Calculated properties

Formula, Symmetry, System, Method, Remark, Result, expt.
SeO3, "R-3c, #167", -, r²SCAN, -, ΔEf -0.18 eV/atom, SeO3 (P-421c): formation enthalpy -170 kJ/mol (298 K)
MgTi2Ir2Sn2, I-42d, -, "an independent-particle absorption spectrum (r2SCAN, shifted to HSE06's gap)", -, ε∞ (IPA) 17.32; static birefringence Δn (IPA) 0.079; static refractive index in the independent-particle approximation 4.16; polarization anisotropy of the absorption onset 0.00 eV; calculated absorption onset relative to the band gap 0.15 eV, -
PtCaH3, "Pm-3m, #221", -, r²SCAN, -, total magnetic moment per atom 0.00 μB per atom, -
half-Heusler NiMgSb, -, -, r²SCAN, -, "direction-averaged CLTE at 300 K (full QHA with r2SCAN) 14.6 ppm/°C; proportion of the positive part of the thermal expansion coefficient α at 300 K cancelled by phonons with Grüneisen parameter γ < 0, from the r2SCAN functional 0.0 %", -
ThNI, "P4/nmm, #129", -, HSE, -, calculated minimum direct band gap 3.72 eV, -
ZrSi2-type HfSi2, -, -, r2SCAN+rVV10, -, "width of the photon-energy range with indefinite permittivity 0.00 eV; chroma C* 1; L* colour parameter 78; a* (+ red, − green) 0.00; yellowness (b*) 1; smallest eigenvalue of the plasma frequency tensor 2.69 eV", -
Tl4OHCl3, "P1, #1", -, r²SCAN, -, density ρ 6.34 g/cm³; energy relative to competing phases 10 meV/atom; cohesive energy per atom 2.99 eV/atom, -
zinc-blende Ge0.5Si0.5, -, -, "r2SCAN, fully quasi-harmonic", -, direction-averaged CLTE at 300 K (full QHA with r2SCAN) 4.6 ppm/°C, -
Hg3AsSe4Br, "P6_3mc, #186", -, HSE06+D3, -, ΔEf -0.31 eV/atom, -
Si7AsH7, "Pm, #6", -, r2SCAN+rVV10, -, ΔEf 0.03 eV/atom, -
Ti3Ga2Ca3O12, "Ia-3d, #230", -, r²SCAN, -, static dielectric constant 11.9, -
Al2Mg, "Immm, #71", -, anisotropic Eliashberg theory in PBEsol, -, critical temperature within the anisotropic Migdal–Eliashberg formalism 1.4 K, -
Sc2OCl2, P-3m1, -, r2SCAN+rVV10, -, "width of the photon-energy range with indefinite permittivity 1.08 eV; chroma C* 11; L* colour parameter 74; a* (+ red, − green) 10; yellowness (b*) -3; solar absorptance of a flat surface 46 %", -
AlTh3H, "Pm-3m, #221", -, r²SCAN, -, total magnetic moment per atom 0.00 μB per atom, -
ThSe2, "Amm2, #38", -, rev-vdW-DF2, -, average volume per atom 25.4 Å3/atom, ThSe2 (Pnma): volume 25.41 Å³/atom (diffraction)
HfCuLiSe3, "Cmc2_1, #36", -, GGA-PBE, -, average volume per atom 21.6 Å3/atom, -
Ti2AgSi2N5, "P-3m1, #164", -, r2SCAN+rVV10, -, density ρ 4.84 g/cm³; cohesive energy per atom 5.98 eV/atom; electronic DOS g(EF) 0.16 per eV per atom, -
LiNbO3-type ZnGeO3, R3c, -, r²SCAN, -, pressure coefficient dν/dP of the highest optical mode at Γ 5.84 cm⁻¹ per GPa; Grüneisen parameter γ of the highest Γ-point mode 1.74; pressure derivative of the highest Raman-active phonon frequency 5.52 cm⁻¹ per GPa; smallest zone-centre mode Grüneisen parameter γi (ω > 50 cm⁻¹) 0.22; bulk modulus B under hydrostatic conditions 223 GPa; maximum zone-center phonon frequency without the nonanalytic correction 751 cm-1, -
ThCN, "C2/m, #12", -, r2SCAN+rVV10, -, density ρ 8.53 g/cm³; energy relative to competing phases 46 meV/atom; cohesive energy per atom 7.48 eV/atom, -
MgCs2H4, "Pnma, #62", -, r2SCAN+rVV10, -, average volume per atom 22.5 Å3/atom, volume 23.59 Å³/atom (diffraction)
ThAuSn, P3m1, -, r²SCAN, -, lowest principal resistivity ρ_min at 300 K (phonon scattering only) 47.30 μΩ·cm; electrical resistivity anisotropy ratio (max/min) 1.08; ρph(77 K) from Ziman's formula with r2SCAN 10.85 μΩ·cm; r2SCAN phonon-limited TCR at 300 K 0.34 % per K; Drude mean free time of electrons at 300 K from the r2SCAN functional 7.2 fs; r2SCAN plasma frequency 3.75 eV, -
Zn3Pt4PdMg2, "Pmmm, #47", pair: Mg Zn, a learned potential, -, "minimum MLIP antisite pair formation energy (cells relaxed with the MLIP, not with DFT) -0.05 eV; machine-learned potential energy difference, lowest competing ordering minus the given structure, in cells relaxed by that potential and not by DFT (smallest cells, or any size if clearly below that structure) -9 meV/atom", -
RaB2C2, "I4/mcm, #140", -, r²SCAN, without LO-TO splitting, ω_max(Γ) 1207 cm-1, -
BiBaNa2H, "P4/mmm, #123", element: Ba, "PET-MAD, harmonic (on a structure that the potential relaxed and DFT didn't)", -, "lowest Γ-point optical phonon frequency from a machine-learned potential (negative if imaginary) 40 cm-1; maximum phonon frequency at Γ from a machine-learned interatomic potential (no NAC) 844 cm-1; lowest vibrational wavenumber among modes that double the unit cell (machine-learned force field, negative when imaginary) -55 cm-1; imaginary soft-mode frequency from an ML potential (most negative value, 0 if none) -55 cm-1; MLIP maximum phonon frequency 991 cm-1", -